Simulation summary

We ran HSE06@PBE on the (111) surface of cubic SrF2 (space group Fm-3m) (6.8 Å film) and found that its computed band gap is 8.25 eV.
When Ga2AlP3 (space group Imm2) is calculated with PBE, the computed band gap is 1.62 eV.
We ran PBE+D3(BJ) on a (010)-oriented orthorhombic Ge2N2O surface (space group Cmc2_1) (11.7 Å thin film) and found that its computed band gap is 1.75 eV.
When a sheet of tetragonal AgI (3 monolayers) is calculated with HSE06, the computed band gap is 2.53 eV. In the lab, bulk AgI (wurtzite, P63mc) shows a band gap of 2.8 eV (300 K).
When the (110) surface of Na2S (space group Fm-3m) (11.3 Å film) is calculated with HSE06@PBE, the computed band gap is 3.26 eV.
We ran HSE03 on hexagonal Hg (space group P6_3/mmc) and found that its computed band gap is 0.00 eV. Experimentally, Hg (solid) has a band gap of 0 eV (a metal, no gap).
When Sn2PtS2Se4 (space group Cm) is calculated with PBE+D3(BJ), the computed band gap is 0.25 eV.
When a sheet of trigonal SnSSe (space group P3m1) (4 monolayers) is calculated with LDA (VWN), the computed band gap is 0.50 eV. As measured, SnSSe (alloy, P-3m1) has a band gap of 1.59 eV (nanostructure, diffuse reflectance).
We ran PBEsol on a (11-20)-oriented trigonal InBP2 surface (space group P3m1) (3.7 Å thin film) and found that its computed band gap is 0.86 eV.
When ferroelectric LiNbO3 is calculated with HSE06@PBE, the computed band gap is 5.45 eV. When it is measured, the band gap is 4.0 eV (approximate value).
We ran PBE on SnGeO4 (space group I-4m2) and found that its computed band gap is 1.00 eV.
We ran r²SCAN0 on MgCdGe2O6 (space group R3) and found that its computed band gap is 5.46 eV.
When TaTiRu2 (space group Pmma) is calculated with LDA, the computed band gap is 0.00 eV.
When AlIn (space group P4/mmm) is calculated with revPBE, the computed band gap is 0.00 eV.
We ran PBEsol on a (110) film of Zr2PtCu (thickness ~9 Å, Ag replacing the outermost Cu atoms) and found that its computed band gap is 0.00 eV.
We ran HSEsol on rhombohedral AgCuBr2 (space group R3m) and found that its computed band gap is 1.89 eV.